First-principles data

| Formula | Symmetry | System | Functional | Result | expt. |
|---|---|---|---|---|---|
| Ta5Rh | P4/mmm, tetragonal | - | WC | enthalpy of formation -0.19 eV/atom | - |
| CsSbCl6 | R-3, rhombohedral | (0001) biaxial strain, ε = -2.4% | r2SCAN+D3(BJ)-ATM | strain energy Es 3.398 meV atom⁻¹; average in-plane normal stress (+ tensile, − compressive) -0.848 GPa | - |
| kesterite Ag2ZnGeS4 | I-4 | - | HSE06 | lowest zone-center optical phonon frequency (negative if imaginary) 37.33 cm^-1 | - |
| Mo | Im-3m | - | WC | density of states within about 0.2 eV of the Fermi energy 0.635 states/eV per atom; Fermi-surface average of vF 7.785 10⁵ m/s; free-carrier plasma energy averaged over all directions 8.622 eV; mean ρ0 × λ over crystal directions 6.041 10⁻¹⁶ Ω m² | plasma energy = 7.5 eV; Mo (Im-3m): product of resistivity and mean free path = 7.7 10⁻¹⁶ Ω m² (film, 295 K, by Fuchs' model, Fuchs-Sondheimer fit of resistivity against thickness) |